Calculated properties

* CaO (calcium oxide) [P63/mmc, no. 194]: DFT (r2SCAN) (remark: without LO-TO splitting) highest Γ-point phonon frequency 535 cm^-1; vs expt.: CaO (Fm-3m): highest zone-centre phonon = 311 cm⁻¹
* Al1 As2 In5 P4 [P3m1, no. 156], (0001)-plane biaxial strain: +0.8%: PET-MAD-S 1.6 (machine-learned potential) (remark: without LO-TO splitting) highest Γ-point phonon frequency 421 cm^-1
* Ba3Br2Cl4 [Amm2]: DFT (r2SCAN) static dielectric constant κ 12.3
* La-Rh-Al compound LaRh3Al2 [P6/mmm, no. 191]: DFT (r2SCAN) density of states N(E) averaged over approximately E_F ± 0.2 eV 0.509 states/eV per atom, direction-averaged ω_p 5.403 eV, bare in-plane plasma frequency ω_p,ab 3.411 eV, Drude plasma energy ħω_p along the c axis 8.020 eV, ρ_0λ averaged over transport directions 11.26 10⁻¹⁶ Ω m², basal-plane resistivity scaling figure of merit (ρ_0λ) 23.73 10⁻¹⁶ Ω m²
* Br4 In2 Se1 [I4/mmm, no. 139]: rev-vdW-DF2 (remark: doubtful) average electron effective mass 0.58 m₀
* Ag1 B1 O2 [C2/m, no. 12]: G0W0+BSE n(589 nm) with excitonic effects 1.944
* AuPt3 [I4/mmm]: DFT (PBEsol) 300 K lattice-scattering resistivity in the basal plane 11.19 uOhm cm, c-axis resistivity due to electron-phonon scattering at 300 K 14.39 uOhm cm, electron-phonon coupling constant λ 0.407, mean free path of electrons at 300 K 7.737 nm
* Cu3Al2GaS6 (copper aluminum gallium sulfide) [C2/m, no. 12]: DFT (r2SCAN) atomic volume 18.8 Å³/atom
* MgZnLa4N4 [Cmmm]: hybrid DFT (HSE06) bulk modulus K 100 GPa
* Hf-Zr-Al compound Hf2ZrAl3 [Cmmm, no. 65], keeping the Hf2ZrIn3 lattice: hybrid DFT (HSE06) frequency of the lowest Γ-point optical mode (negative values denote imaginary frequencies) 108.4 cm^-1
* As1 Mg4 P2 Rb1 [P4/mmm, no. 123]: DFT-LDA formation enthalpy -0.59 eV atom⁻¹
* Ir-Rh-Pt compound Ir2RhPt [I-4m2, no. 119]: RPA@r²SCAN formation enthalpy 0.02 eV atom⁻¹
* Mg-Zr-Ag compound Mg4ZrAg [P4/mmm, no. 123]: PET-MAD-S 1.6 (machine-learned potential) atomic volume 20.7 Å³/atom
* Sc-Ru-Cu compound Sc3Ru2Cu [P4/mmm, no. 123]: DFT (PBEsol) basal-plane resistivity scaling figure of merit (ρ_0λ) 12.29 10⁻¹⁶ Ω m², ρλ figure of merit for c-axis transport 10.25 10⁻¹⁶ Ω m², isotropic Poisson ratio (VRH) 0.310, polycrystalline longitudinal sound velocity 5.478 km/s, shear sound speed (polycrystalline) 2.873 km/s, Debye temperature (elastic) 378.8 K
* Ta4ON [I-4m2]: DFT (PBEsol) density of states N(E) averaged over approximately E_F ± 0.2 eV 0.422 states/eV per atom, Hill shear modulus 128.3 GPa, isotropic Young's modulus in the Voigt–Reuss–Hill (VRH) scheme 333.9 GPa, elastic modulus C11 514.3 GPa, elastic modulus C12 138.6 GPa, elastic modulus C13 195.0 GPa
* Ba1 Ge1 Si1 [P-6m2, no. 187]: vdW-DF3-opt2 density of states N(E) averaged over approximately E_F ± 0.2 eV 0.506 states/eV per atom